Computed values

Al3Ga5Te8 (#156) | r²SCAN (remark: doubtful: it includes the strain energy of another functional's geometry) | formation energy: -0.46 eV per atom
TiHfSrBaO6 (#129) | SevenNet-0 (machine-learned potential) | bulk modulus: 162 GPa
InNi2La2 (#127), +4.5% shear, axes [110] and [001] | DFT-LDA | calculated band gap: 0.00 eV; vs measured: unstrained InNi2La2 (P4/mbm): band gap 0 eV (a metal, no gap)
CaHgGeSb2 (P-6m2) | r²SCAN | formation energy: -0.21 eV per atom
ZrHf (#187) | GGA-PBEsol | lattice constant a: 3.171 Å | lattice constant c: 5.054 Å | density: 10.17 g/cm³ | mean distance to the nearest neighbour: 3.121 Å
In2PAs (#115), +2.25% biaxial strain parallel to (001) | r²SCAN | lowest optical phonon at the zone centre (negative if imaginary): 65.97 cm⁻¹
Co2PtPdO4 (#12) | vdW-DF-cx | calculated band gap: 0.00 eV
Hf4ZrC2N3 (Imm2), -3% biaxial strain in the (001) plane | GGA-PBE | lattice constant a: 3.154 Å | lattice constant b: 4.450 Å | lattice constant c: 16.56 Å | density: 12.45 g/cm³ | mean distance to the nearest neighbour: 2.226 Å | shortest distance from N to its first shell of neighbours: 2.225 Å
Mg4GeSiO8 (P3m1), +1.5% biaxial strain in the (10-10) plane | rigid-ion Morse (force field) | energy relative to the unstrained cell: 3.257 meV/atom | mean in-plane stress, positive in tension: 3.105 GPa
CrOCl, free-standing 2D crystal | BLYP | largest spin moment on one atom: 2.833 μB
Hg2SSe (#166) | SevenNet-0 (machine-learned potential) | elastic constant C11: 69.28 GPa | elastic constant C12: 49.31 GPa | elastic constant C13: 40.96 GPa | elastic constant C33: 79.13 GPa | elastic constant C44: 4.42 GPa
SnSi7C8 (#156), +3% strain applied along the [11-20] axis | GFN1-xTB (tight binding) | volume: 11.7 Å³ per atom
MoSnS4 (#187), +1.5% biaxial strain parallel to (0001) | DFT-LDA (remark: without LO-TO splitting) | highest zone-center phonon: 416 cm⁻¹
cubic perovskite PbCsF3, +2% biaxial strain parallel to (001) | DFT-LDA | lowest optical phonon at the zone centre (negative if imaginary): -79.00 cm⁻¹
wurtzite InP (#186) | DFT-LDA | lowest optical phonon at the zone centre (negative if imaginary): 50.89 cm⁻¹
AgCo (#65) | GGA-PBEsol | volume: 13.9 Å³ per atom